r²SCAN+D3(BJ) predicts that HfSnSe2Te2 [Pm] has an a-axis length of 6.616 angstrom, a b-axis lattice constant of 3.831 angstrom and a c-axis length of 6.976 angstrom.
DFT-PBE predicts that Mg2TiGeO6 [R3] has an a-axis length of 5.063 angstrom and a c-axis length of 13.92 angstrom.
DFT-PBE gives a C_B center in cubic BAs [F-43m] (1 in every 27 substituted) an a-axis length of 4.804 angstrom, an average distance from the dopant site to its 4 nearest neighbors of 2.086 angstrom and a change in average atomic volume of -0.309 %.
DFT-PBE gives a (10-10)-cut slab of Ti (film thickness ~14 Å) an a-axis length of 2.832 angstrom, a b-axis lattice constant of 4.581 angstrom, a nearest-neighbor distance averaged over all atoms of 2.663 angstrom and a thickness excluding van der Waals radii of 12.93 angstrom.
rVV10 gives SnGe3S2Se2 [Pm] an a-axis length of 4.504 angstrom, a b-axis lattice constant of 7.827 angstrom, a c-axis length of 11.15 angstrom, a crystallographic density Dx of 4.718 g/cc, a nearest-neighbor distance averaged over all atoms of 2.548 angstrom and an angle β between the conventional lattice vectors a and c of 90.64 degrees.
DFT-PBEsol gives a 2D sheet of B2CTe (remark: doubtful: the k-mesh, or the interpolation on it, may be too coarse) an a-axis length of 3.028 angstrom.
PBE+D3(BJ) predicts that Ga2SeS [P3m1] has an a-axis length of 3.682 angstrom, a c-axis length of 15.59 angstrom, a crystallographic density Dx of 4.545 g/cc, a nearest-neighbor distance averaged over all atoms of 2.408 angstrom and an average interlayer spacing of 7.795 angstrom.
DFT-PBE predicts that ordered PdGe0.5Si0.5 [P4/mmm] has an a-axis length of 2.991 angstrom, a c-axis length of 6.927 angstrom, a crystallographic density Dx of 8.401 g/cc, a nearest-neighbor distance averaged over all atoms of 2.652 angstrom and a closest atom–atom distance of 2.560 angstrom.
DFT-PBEsol predicts that Ga substituting for Sn in SnSiGe2 [P-4m2] (1 in 8) has an a-axis length of 4.085 angstrom, a c-axis length of 5.839 angstrom, an average distance from the dopant site to its 4 nearest neighbors of 2.451 angstrom and a change in average atomic volume of -1.402 %.
DFT (r2SCAN) gives RuCuAl4 [P4/mmm] an a-axis length of 4.274 angstrom and a c-axis length of 5.404 angstrom.
DFT-PBEsol predicts that SrCuZnGe2 [I-4m2] has an a-axis length of 4.216 angstrom, a c-axis length of 10.47 angstrom, a crystallographic density Dx of 6.458 g/cc, a nearest-neighbor distance averaged over all atoms of 2.651 angstrom and a closest atom–atom distance of 2.505 angstrom.
DFT-PBEsol predicts that a Sr_Na center in Na2PdC2 [P-3m1] ((0001) biaxial strain ε∥ = -1.2% (ordered-cell indexing), 1 of 12 sublattice sites) has an a-axis length of 4.405 angstrom, a c-axis length of 5.222 angstrom, an average distance from the dopant site to its 3 nearest neighbors of 2.667 angstrom and a change in average atomic volume of -0.046 %.
DFT-PBE gives an In_Au center (site 3 of 3) in Au3Zn [Cmce] (8.33% In doping) an a-axis length of 17.37 angstrom, a b-axis lattice constant of 5.643 angstrom, a c-axis length of 5.711 angstrom, an average distance from the dopant site to its 12 nearest neighbors of 2.939 angstrom and a change in average atomic volume of 2.160 %.
DFT-PBEsol predicts that ordered Ge1.5Si1.5N4 [P-6] has an a-axis length of 7.837 angstrom and a c-axis length of 2.996 angstrom.
DFT (r2SCAN) gives LaAuAl3 [I4mm] an a-axis length of 4.371 angstrom and a c-axis length of 10.88 angstrom. In experiments on LaAuAl3 (I4mm), a = 4.366 Å (295 K).
DFT-PBEsol gives an Al_Zn center in L12 NbZn3 (1 in every 24 substituted) an a-axis length of 3.881 angstrom, an average distance from the dopant site to its 12 nearest neighbors of 2.754 angstrom and a change in average atomic volume of 0.192 %.
DFT-PBE predicts that a B_Si center (4-fold site) in γ-Si3N4 (1 in every 12 substituted) has an a-axis length of 7.725 angstrom, an average distance from the dopant site to its 4 nearest neighbors of 1.688 angstrom and a change in average atomic volume of -2.408 %.
DFT-PBEsol gives a N_C center in Nb2C [P-3m1] (biaxial ε∥ = -1% on (0001), 25% N) an a-axis length of 3.079 angstrom, a c-axis length of 4.946 angstrom, an average distance from the dopant site to its 6 nearest neighbors of 2.163 angstrom and a change in average atomic volume of -0.626 %.
DFT-PBEsol gives epsilon-Ag3Sn [Pmmn] an a-axis length of 4.787 angstrom, a b-axis lattice constant of 5.924 angstrom and a c-axis length of 5.123 angstrom. Measurements on Ag3Sn (Pmmn) find a = 2.99, c = 4.81 Å (on the paper's own axes).
DFT (r2SCAN) predicts that In3Al2P3As2 [Cm] has an a-axis length of 13.60 angstrom, a b-axis lattice constant of 4.103 angstrom and a c-axis length of 10.05 angstrom.
DFT (r2SCAN) predicts that a Rb atom occupying a K lattice site in potassium tin chloride KSn$_{2}$Cl$_{5}$ [Fmmm] (1/4 substitution) has an a-axis length of 11.38 angstrom, a b-axis lattice constant of 11.38 angstrom, a c-axis length of 14.15 angstrom, an average distance from the dopant site to its 10 nearest neighbors of 3.465 angstrom and a change in average atomic volume of 1.155 %.
DFT-PBEsol predicts that Ga substituting for Si in Hg6Si2O7 [C2/m] (1 in 4) has an a-axis length of 11.96 angstrom, a b-axis lattice constant of 7.527 angstrom, a c-axis length of 5.995 angstrom, an average distance from the dopant site to its 4 nearest neighbors of 1.833 angstrom and a change in average atomic volume of -0.089 %.
DFT-PBEsol gives Sb substituting for Mg (9-fold site) in Li2Mg3As2Se [P4/mmm] (8.33% Sb) an a-axis length of 3.877 angstrom, a c-axis length of 9.976 angstrom, an average distance from the dopant site to its 9 nearest neighbors of 2.833 angstrom and a change in average atomic volume of 1.685 %.
DFT-PBEsol predicts that an Al_Si center in ordered Sn0.625Si0.375 [P-43m] (1 in every 12 substituted) has an a-axis length of 6.137 angstrom, an average distance from the dopant site to its 4 nearest neighbors of 2.659 angstrom and a change in average atomic volume of 0.459 %.
PBE+D3(BJ) predicts that TlGa3Ge4Te4 [Cm] has an a-axis length of 23.48 angstrom, a b-axis lattice constant of 4.119 angstrom, a c-axis length of 7.128 angstrom, a crystallographic density Dx of 5.880 g/cc, a nearest-neighbor distance averaged over all atoms of 2.549 angstrom and an angle β between the conventional lattice vectors a and c of 95.47 degrees.
DFT-PBEsol predicts that a Co_Y center in Ga3YN4 [P-43m] (1 in every 4 substituted) has an a-axis length of 4.636 angstrom, an average distance from the dopant site to its 4 nearest neighbors of 1.939 angstrom and a change in average atomic volume of -3.257 %.
DFT-PBEsol predicts that an Al_Sb center in Pt2Bi3Sb [R-3] (1 in every 4 substituted) has an a-axis length of 9.242 angstrom, a c-axis length of 11.85 angstrom, an average distance from the dopant site to its 4 nearest neighbors of 2.683 angstrom and a change in average atomic volume of -0.927 %.
DFT-PBE gives a S_N center (site 1 of 4) in Ge2SiN4 [P2_1/m] (1 in every 16 substituted) an a-axis length of 8.110 angstrom, a b-axis lattice constant of 3.078 angstrom, a c-axis length of 8.148 angstrom, an average distance from the dopant site to its 3 nearest neighbors of 2.224 angstrom and a change in average atomic volume of 6.162 %.
DFT-PBEsol predicts that Si2As2O [Cmc21] has an a-axis length of 10.39 angstrom, a b-axis lattice constant of 6.306 angstrom, a c-axis length of 6.016 angstrom, a crystallographic density Dx of 3.741 g/cc, a nearest-neighbor distance averaged over all atoms of 1.943 angstrom and a closest atom–atom distance of 1.673 angstrom.
DFT-PBE predicts that TiIrO4 [Cmmm] has an a-axis length of 6.484 angstrom, a b-axis lattice constant of 6.532 angstrom, a c-axis length of 3.091 angstrom, a crystallographic density Dx of 7.713 g/cc, a nearest-neighbor distance averaged over all atoms of 1.991 angstrom and a closest atom–atom distance of 1.986 angstrom.
DFT-PBEsol gives a Cl_S center (next to 1 Cd, 2 Mg and 1 Zn) in MgCd2ZnS4 [Pm] (6.25% chlorine, -1.2% biaxial epitaxial strain on (001), i.e. {10-10} referred to the hexagonal parent cell) an a-axis length of 6.464 angstrom, a b-axis lattice constant of 3.950 angstrom, a c-axis length of 7.193 angstrom, an average distance from the dopant site to its 4 nearest neighbors of 2.737 angstrom and a change in average atomic volume of 2.099 %.
DFT-PBE predicts that delta′-Ti2N [I41/amd] has an a-axis length of 4.148 angstrom, a c-axis length of 8.874 angstrom, a crystallographic density Dx of 4.773 g/cc, a nearest-neighbor distance averaged over all atoms of 2.052 angstrom and a closest atom–atom distance of 2.052 angstrom. In the lab, Ti2N (I41/amd) shows a = 4.14, c = 8.805 Å (δ', 298 K, nominal composition, outside single-phase range). In the lab, Ti2N (P42/mnm) shows a density of 4.913 g/cm³ (X-ray density).